DFT results

compound & symmetry & case & method & remark & highest phonon wavenumber at q = 0 (without LO–TO splitting) [cm-1] & experiment \\
\hline
ZnAg$_2$SiS$_3$Se & No. 8 & lattice fixed to that of Ag$_2$CdSiS$_3$Se & DFT-HSE06 & without LO-TO splitting & 467 & - \\
BeCN2 & I-4m2 & at 5 GPa & DFT-r2SCAN & without LO-TO splitting & 2217 & - \\
MgBeGeTe$_4$ & No. 82 & - & DFT-PBEsol & without LO-TO splitting & 450 & - \\
PbSn$_2$SiO$_8$ & No. 12 & - & DFT-r2SCAN & without LO-TO splitting & 782 & - \\
SnS & No. 109 & - & CHGNet 0.3.0 (machine-learned potential) & without LO-TO splitting & 156 & - \\
Zn$_2$AuAgZr$_2$ & No. 187 & under 5 GPa & DFT-r2SCAN & without LO-TO splitting & 239 & - \\
B2 CoFe & Pm-3m & - & DFT-r2SCAN & without LO-TO splitting & 279 & - \\
InRuSc$_2$ & No. 123 & under 1.5 GPa & DFT-HSE06 & without LO-TO splitting & 315 & - \\
TiLuNO$_2$ & No. 24 & - & MACE-MPA-0+D3(BJ) (machine-learned potential) & without LO-TO splitting & 798 & - \\
BiYNa$_2$O$_4$ & No. 10 & - & rev-vdW-DF2 & without LO-TO splitting & 466 & - \\
M-YTaO4 & C2/c & +2% uniaxial strain along [100] & DFT-PBEsol & without LO-TO splitting & 797 & unstrained YTaO4 (C2/c): highest zone-centre phonon 825 cm⁻¹ (powder, Raman at room temperature) \\
NaCaMgInBr6 & R3 & - & DFT-r2SCAN & without LO-TO splitting & 220 & - \\
FrNa2AsSe4 & I-42m & on the lattice of FrNa2AsS4 & r2SCAN+D3(BJ) & without LO-TO splitting & 311 & - \\
Al$_8$Nb$_3$Y & No. 160 & - & MACE-MPA-0 (machine-learned potential) & without LO-TO splitting & 510 & - \\
InCdLaSr & No. 216 & - & PET-MAD-S 1.6 (machine-learned potential) & without LO-TO splitting & 125 & - \\
AgNCO & Cmcm & +2% biaxial strain in the (100) plane, other dimensions held & rVV10 & without LO-TO splitting & 2084 & - \\
BiInCs$_2$I$_6$ & No. 148 & - & DFT-r2SCAN & without LO-TO splitting & 111 & - \\
cubic Mg$_2$Si & - & - & N12 & without LO-TO splitting & 310 & highest zone-centre phonon 266.9 cm⁻¹ (300 K, infrared-active TO mode) \\
ScTlF$_6$ & No. 148 & under 10 GPa & DFT-r2SCAN & without LO-TO splitting & 601 & - \\
ordered Cs$_{0.5}$K$_{0.5}$HI$_2$ & No. 97 & under 0.5 GPa & CHGNet 0.3.0 (machine-learned potential) & without LO-TO splitting & 372 & - \\
ordered Zn$_{0.5}$Cd$_{0.5}$SnPAs & No. 5 & ε = +3% along [001], all other strain components zero & PET-MAD-S 1.6 (machine-learned potential) & without LO-TO splitting & 312 & - \\
GaMn & No. 198 & lattice fixed to that of MnSi & DFT-r2SCAN & without LO-TO splitting & 359 & - \\
Cs2KMoCl6 & Fm-3m & - & DFT-HSE06 & without LO-TO splitting & 306 & - \\
α-TeO$_2$ & No. 92 & - & DFT-PBEsol & without LO-TO splitting & 723 & highest zone-centre phonon 784 cm⁻¹ (alpha-TeO2 tetragonal, single crystal, polarized Raman) \\
rutile VO$_2$ & No. 136 & under 4.5 GPa & DFT-r2SCAN & without LO-TO splitting & 672 & VO2 (low-temperature phase, P21/c) at ambient pressure: highest zone-centre phonon 710 cm⁻¹ (infrared-active, E perpendicular to a_m, infrared spectroscopy) \\
A15 Ti3Ir & Pm-3n & +3.6% biaxial strain in the (001) plane, other dimensions held & DFT-PBEsol & without LO-TO splitting & 304 & - \\
InS & No. 58 & - & DFT-PBEsol & without LO-TO splitting & 318 & highest zone-centre phonon 317.6 cm⁻¹ (single crystal, 300 K, Raman scattering) \\
Hf$_3$Se$_2$ & No. 139 & - & r2SCAN+D3(BJ) & without LO-TO splitting & 199 & - \\
Cu2Sb-type AlMnGe & - & +1% biaxial strain parallel to (110) & MACE-MPA-0 (machine-learned potential) & without LO-TO splitting & 285 & - \\
SrRuP & P4/nmm & - & SevenNet-0 (machine-learned potential) & without LO-TO splitting & 345 & - \\
HfHgS2 & R-3m & - & DFT-PBEsol & without LO-TO splitting & 329 & - \\
TaMoN2 & P-6 & - & DFT-PBEsol & without LO-TO splitting & 689 & - \\